Benchmark for Na2AsTe2 (P212121)

Volume
- calculated, r²SCAN+rVV10: 29.32 Å³/atom
- experiment: 29.92 Å³/atom (diffraction)